Computed values

At the rigid-ion Morse (force field) level, SrMgO2 in I41/amd shows an average volume per atom of 14 A^3/atom.
According to LAK, Br2 Cl1 In1 Mg1 in P4/mmm, #123 (+2% strain applied along the [110] axis) has an average volume per atom of 29 A^3/atom.
At the r²SCAN level, F1 Nb1 O3 Rb2 in I4mm, #107 shows an average volume per atom of 17 A^3/atom.
According to HSE06+D3, Mg2Al2S3Te2 in P-3m1 (-1.6% biaxial strain in the (0001) plane) has an average volume per atom of 23 A^3/atom.
At the optB86b-vdW level, Cd1 S1 Se1 Zn1 in P3m1, #156 shows an average volume per atom of 24 A^3/atom.
According to GGA-PBEsol, pyrite-type GeN₂ has an average volume per atom of 9 A^3/atom.
At the HSE03+SOC level, AgCu2Al3 in P-3m1 shows an average volume per atom of 15 A^3/atom.
At the HSE03 level, Ta2Mo in P4/mmm shows an average volume per atom of 17 A^3/atom.
According to r²SCAN+D3(BJ), rhombohedral Bi₂Te₃ in R3̄m, #166 (+1.5% strain applied along the [112̄0] axis) has an average volume per atom of 35 A^3/atom. Experiment gives unstrained Bi2Te3 (R-3m) a volume of 33.95 Å³/atom (diffraction).
According to r²SCAN+rVV10+SOC, Cu1 Nb1 O3 in C2/m, #12 (ε_biax = +1% in the (001) plane) has an average volume per atom of 14 A^3/atom. In experiments on unstrained Cu1 Nb1 O3 (C2/m), the volume is 13.54 Å³/atom (diffraction).
At the mBEEF level, Al2 B2 P3 Sb1 in R3m, #160 shows an average volume per atom of 16 A^3/atom.
At the r²SCAN+SOC level, Al5 Cu1 Ru4 in P6̄m2, #187 shows an average volume per atom of 14 A^3/atom.
According to WC, Al2 V1 Zn1 in I4̄m2, #119 has an average volume per atom of 14 A^3/atom.
At the HSEsol level, Ca1 Cu1 Pt1 Si2 in I4̄m2, #119 (ε_biax = +1.2% in the (001) plane) shows an average volume per atom of 17 A^3/atom.
According to r²SCAN, Hf2ZrTi3N6 in C2/m has an average volume per atom of 11 A^3/atom.
At the optPBE-vdW level, Cu3 Ge2 Si1 Zr3 in P6̄2m, #189 shows an average volume per atom of 16 A^3/atom.
According to HSE, Cs1 F6 Rb1 S1 in P3m1, #156 has an average volume per atom of 18 A^3/atom.
According to HSE12s, Mn2 Sb2 Sr1 in P3̄m1, #164 (remark: not the ground state; doubtful: it relaxed to a cell whose proportions differ from the given one's by over 8%) has an average volume per atom of 30 A^3/atom.
According to r²SCAN, Ir1 Ta1 in Cmcm, #63 has an average volume per atom of 16 A^3/atom. When Ir1 Ta1 (Pmma) is measured, the volume is 15.47 Å³/atom (diffraction).
At the HSE level, Hg1 S1 Te3 Zn3 in P3m1, #156 shows an average volume per atom of 28 A^3/atom.
At the SCAN+rVV10 level, rhombohedral WS₂ (-1.2% strain applied along the [11̄00] axis) shows an average volume per atom of 18 A^3/atom. When unstrained WS2 (R3m) is measured, the volume is 17.74 Å³/atom (diffraction).
According to LDA, K2BaSrSb2 in P-4m2 has an average volume per atom of 41 A^3/atom.
According to OFR2, Ag1 Bi1 In2 Sn1 in P3m1, #156 has an average volume per atom of 27 A^3/atom.
According to PET-OMat-S (machine-learned potential), Ag2 K1 O4 V1 in I4̄2m, #121 (at a pressure of 2.5 GPa) has an average volume per atom of 15 A^3/atom.
At the r²SCAN-L level, KHS in Cmcm shows an average volume per atom of 22 A^3/atom.
At the GGA-PBEsol level, Ge3 Ni2 Pd1 Ti3 in Amm2, #38 shows an average volume per atom of 14 A^3/atom.
At the GGA-PBEsol level, Al9 Nb2 Ti1 in Fmmm, #69 (at a pressure of 10 GPa) shows an average volume per atom of 15 A^3/atom.
At the r²SCAN+D3(BJ)-ATM level, Li2NbAsO6 in R-3 shows an average volume per atom of 9 A^3/atom.
At the PBEsol+D3 level, rock-salt MgSe in Fm3̄m, #225 (-1.5% strain applied along the [111] axis) shows an average volume per atom of 20 A^3/atom.
According to HSE, Ba3GeSn2O9 in P-3m1 has an average volume per atom of 13 A^3/atom.
According to EAM (force field), Ag3 Au1 in P6̄m2, #187 has an average volume per atom of 17 A^3/atom.
At the PET-OMAD-S (machine-learned potential) level, As1 B2 In2 P3 in P4̄m2, #115 shows an average volume per atom of 18 A^3/atom.